{"compound": "ordered Cd0.2Zn0.8Se", "space_group": "I-4m2", "system": "uniaxial strain ∥ [001]: -2%", "method": "MACE-MPA-0 (machine-learned potential)", "strain energy [meV per atom]": 1.114, "applied uniaxial stress (σ > 0 for tension) [GPa]": -0.691}
{"compound": "PtFe3Mn4O12", "space_group": "P-1", "method": "PBE+U", "lattice constant a [angstrom]": 6.512, "unit-cell edge length b [angstrom]": 6.512, "c-axis length [angstrom]": 6.514}
{"compound": "Ti2Sn2S5Te3", "space_group": "Pm", "system": "biaxially strained by +1.2% in the (001) plane", "method": "PBE+D3(BJ)", "average DOS within approximately ±0.4 eV of the Fermi level [states/eV per atom]": 0.382, "strain energy [meV per atom]": 2.272, "average in-plane stress (tensile positive) [GPa]": 1.312}
{"compound": "HfZrTiSe6", "system": "2D form", "method": "RPBE", "remark": "doubtful: the gap is so narrow that the bands may be crossed or inverted", "calculated smallest direct gap [eV]": 0.628}
{"compound": "Fe7CoNi6", "space_group": "P4/mmm", "system": "uniaxial strain ∥ [001]: +1.2%", "method": "PBEsol", "average transverse strain [%]": -0.465}
{"compound": "CdZnO2", "space_group": "P3m1", "system": "at 5 GPa", "method": "PBE+U", "remark": "without LO-TO splitting", "maximum zone-center phonon frequency (no LO-TO splitting) [cm-1]": 560}
{"compound": "InBAs2", "space_group": "P3m1", "method": "LDA", "volume per atom [Å³ per atom]": 20}
{"compound": "hcp Sn", "space_group": "P6_3/mmc", "system": "starting from hexagonal close packing", "method": "MACE-MPA-0 (machine-learned potential)", "volume per atom [Å³ per atom]": 27, "experiment": "Sn (I41/amd): volume = 27.06 Å³/atom (298 K, diffraction)"}
{"compound": "In2Ga2P3Sb", "space_group": "Pm", "method": "PBE", "density ρ [g cm⁻³]": 4.720, "mean nearest-neighbor separation [angstrom]": 2.491, "lattice constant a [angstrom]": 6.799, "unit-cell edge length b [angstrom]": 4.131, "c-axis length [angstrom]": 7.314, "angle between the a and c axes of the conventional cell [deg]": 90.37}
{"compound": "Ga2TeSe", "system": "sheet, +4.5% uniaxial strain along a shortest lattice vector", "method": "PBE", "remark": "without LO-TO splitting", "maximum zone-center phonon frequency (no LO-TO splitting) [cm-1]": 277}
{"compound": "InGa3P3Sb", "space_group": "Pmm2", "method": "optB88-vdW", "volume per atom [Å³ per atom]": 25}
{"compound": "Sr2HfSnO6", "space_group": "Fm-3m", "system": "P = 4.5 GPa", "method": "r2SCAN", "remark": "doubtful", "harmonic mean of the directional hole effective masses [m_0]": 1.173}